DFT results

| formula | space group | system | theory | remark | result | experimental value |
|---|---|---|---|---|---|---|
| Ca2CoAg | P4/mmm | - | MACE-MPA-0 (machine-learned potential) | without LO-TO splitting | highest optical phonon frequency at Γ 185 cm-1 | - |
| cubic BaPt2 | Fd-3m, cubic | - | DFT-PBEsol | - | volume 20.5 Å³/atom | - |
| Ir (iridium) | - | at 4 GPa | TPSS | - | density of states N(E) averaged over approximately EF ± 0.2 eV 0.891 states/eV per atom; average electron speed at the Fermi level 8.053 10⁵ m/s | - |
| hexagonal Ta3SeI7 | P63mc, hexagonal | - | PET-MAD-S 1.6+D3(BJ) (machine-learned potential) | - | volume 30.8 Å³/atom | - |
| monoclinic Si2CO6 | C2, monoclinic | at 2 GPa | HSE06@PBE | - | theoretical minimum direct band gap 8.766 eV | - |
| Ni3Cu3Al2 | P-4m2 | -1% biaxial strain in the (110) plane | PET-OMat-S (machine-learned potential) | - | E(ε) − E(0) 1.946 meV per atom; average in-plane stress (tensile positive) -2.670 GPa | - |
| zinc blende tantalum carbide | - | - | DFT-PBE | - | volume 14.1 Å³/atom | TaC (Fm-3m): volume = 11.04 Å³/atom (diffraction) |
| In3AlP2Sb2 | R3m | +1% uniaxial strain along [11-20] | DFT-PBE | - | volume 30.1 Å³/atom | - |
| hexagonal Ga2NP | P-6m2, hexagonal | on the lattice of Al2NP | rev-vdW-DF2 | - | mean nearest-neighbour (NN) spacing 2.113 Å; average of the 3 shortest interatomic distances from the Ga site 2.113 Å | - |
| rhombohedral Pb2CGe | R3m, rhombohedral | - | DFT-PBEsol | - | volume 24.7 Å³/atom | - |
| hexagonal BSb (boron antimonide) | P63/mmc, hexagonal | - | DFT (LDA) | - | volume 22.3 Å³/atom | - |
| tetragonal Sr2GaAsN4 | P4mm, tetragonal | - | DFT-PBEsol | - | density of states N(E) averaged over approximately EF ± 0.2 eV 0.280 states/eV per atom | - |